Compound, Space group, System, Theory, Remark, Atomic volume [Å³ per atom], measured
ordered CdS₀.₂Te₀.₈, Imm2, -, PET-OMat-S+D3(BJ) (machine-learned potential), -, 32.5, -
LiMgCu₁₂Al₂, Imm2, +1.6% equibiaxial strain in (010), PET-OMat-S (machine-learned potential), -, 12.7, -
MgGe₂, R3̄m, -, GGA-PBEsol, -, 20.6, -
La₂Ir₄GaSn₃, P4̄m2, -, r2SCAN meta-GGA, -, 21.3, -
In3Ga5As8, R3m, at 4 GPa, r2SCAN meta-GGA, -, 23.6, -
La₄PdO₈, Cmmm, -, r2SCAN meta-GGA, -, 14.3, -
BaCaSnBiO6, F-43m, at 6 GPa, r2SCAN meta-GGA, -, 14.4, -
CoPtCuAl₃, Pmm2, -, GGA-PBEsol, -, 15.9, -
Ba₂ZrGeO₆, I4/mmm, -, r2SCAN meta-GGA, -, 13.2, -
Ti₂TaMoC₃, P1̄, +0.5% equibiaxial strain in (010), HSE06 hybrid DFT, -, 11.7, -
La2Co2NiPt, Pmma, Pmma order with 100% unlike pairs, r2SCAN meta-GGA, -, 20.4, -
lithium niobate-type magnesium metatitanate, -, +0.75% [11̄00] uniaxial strain, HSE06 hybrid DFT, -, 10.2, unstrained MgTiO3 (R-3): volume = 10.25 Å³/atom (diffraction)
Hf₃ZrSb₂As₂, P3m1, -, PET-MAD-S 1.6 (machine-learned potential), -, 21.8, -
MoS2, R-3m, -, rev-vdW-DF2, -, 17.9, MoS2 (R3m): volume = 17.73 Å³/atom (diffraction)
Fe₃Pd₄Si, I4/mmm, -, r2SCAN meta-GGA, not the ground state, 13.7, -
Sc2Te3, Fddd, -, r2SCAN meta-GGA, -, 30.4, "volume = 29.41 Å³/atom (298 K, diffraction)"
CoZn, P4/mmm, -, MS-PBEl, doubtful: it relaxed to a cell whose proportions differ from the given one's by over 8%, 12.1, -
hexagonal vanadium disilicide, -, -, r2SCAN meta-GGA, -, 12.5, volume = 12.82 Å³/atom (diffraction)
Na2HfF6, P-31m, -, PET-MAD-S 1.6 (machine-learned potential), -, 13.6, -
VMnCo₄Ga₂, R3̄m, +3% equibiaxial strain in (0001), GGA-PBEsol, -, 11.9, -
alpha-stannous oxide, P4/nmm, -1.2% [110] uniaxial strain, r²SCAN+D3(BJ), -, 17.1, unstrained SnO (P4/nmm): volume = 17.48 Å³/atom (diffraction)
BeGa₂Te₄, I4̄, +1% equibiaxial strain in (001), r2SCAN meta-GGA, -, 29.2, -
Cs₂PdF₃Br, Amm2, -2.25% equibiaxial strain in (001), GGA-PBEsol, -, 25.1, -
BaSrLaTaO₆, Cm, -1.5% [001] uniaxial strain, HSE06 hybrid DFT, -, 15.5, -
BaSrRhGe, R3m, -, r2SCAN meta-GGA, -, 35.2, -
Sc3C, R-3c, -, SevenNet-l3i5 (machine-learned potential), -, 19.1, -
In₄NPSb₂, R3m, +3% equibiaxial strain in (0001), DFT-LDA, -, 27.6, -
MgAg₂SnSe₄, I4̄2m, -, r2SCAN meta-GGA, -, 27.4, -
CaCuBi, F4̄3m, -, SOGGA, -, 23.5, -
MgMnSe₂, P4̄m2, external pressure of 1.5 GPa, DFT-LDA, -, 24.2, -
magnesium thiogallate, R3m, -, MS1, -, 19.6, MgGa2S4 (C2/c): volume = 20.81 Å³/atom (diffraction)
C₄H₂₀Cl₆Ir₂O₆, P1̄, +1.6% equibiaxial strain in (001), r²SCAN+D3(BJ)-ATM, -, 11.2, -